In experiments on unstrained Ar (solid, Fm-3m), the electron mass is 0.5 m_e (from Wannier series of Xe impurity, impurity exciton spectra). Calculations on fcc Ar [Fm-3m] (+0.8% biaxial strain in the (111) plane) with SCAN+rVV10 yield an electron effective mass of 0.54 m_0.
With DFT (PBEsol), we obtain for Ti3Hf3CN2 [P31m, no. 157] a lowest zone-centre optic mode frequency (negative when imaginary) of 110.0 cm-1.
Calculations on MgLiCuSnSTe3 [P1] with GW (G0W0@r2SCAN) yield a calculated VBM–CBM gap of 1.32 eV.
Calculations on MgLi2GeTe4 [I-4, no. 82] with HSE12 (remark: doubtful) yield an electron effective mass of 0.53 m_0.
As measured, unstrained Sr2SnO4 (Cmce) has an optical gap of 4.6 eV (roughly, at an unstated temperature, by optical absorption). With mBEEF, we obtain for Sr2SnO4 [P21/c] (-0.8% uniaxial strain along [010]) a calculated minimum vertical band gap of 3.112 eV.
With r2SCAN+rVV10, we obtain for Au2Cu2AgNi3 [R3m, no. 160] (remark: doubtful: it includes the strain energy of another functional's geometry) a formation energy from the elements of 0.14 eV/atom.
Calculations on B1 cerium monosulfide with hybrid DFT (HSE06) yield an electronic density of states near the Fermi level (within about 0.2 eV) of 0.631 states/eV per atom, a mean carrier speed at the Fermi energy of 2.235 10⁵ m/s, a shear modulus (VRH average) of 54.02 GPa, an E_VRH of 137.2 GPa, a single-crystal elastic constant C11 of 267.2 GPa and a single-crystal elastic constant C12 of 15.16 GPa.
Calculations on delafossite CuScO2 [R-3m, no. 166] (+4.5% biaxial strain in the (0001) plane, other dimensions held) with DFT (PBEsol) yield an electron effective mass of 0.76 m_0.
With PET-OMat-S (machine-learned potential), we obtain for Bi2FeSrO6 [R3, no. 146] (+2% uniaxial strain along [0001]) an atomic volume of 15.3 A^3/atom.
With BEEF-vdW, we obtain for SnTi4S10 [C2/m, no. 12] (remark: doubtful: it includes the strain energy of another functional's geometry) a formation energy from the elements of -1.13 eV/atom.
Calculations on NbHf2Si2Ge [Cmmm, no. 65] with DFT (PBEsol) yield an atomic volume of 16.8 A^3/atom.
With r2SCAN+D3(BJ), we obtain for C3H5N9 [P-1] (+3% biaxial strain in the (001) plane, other dimensions held) (remark: doubtful) a hole eff. mass (directional harmonic avg.) of 5.769 m_0.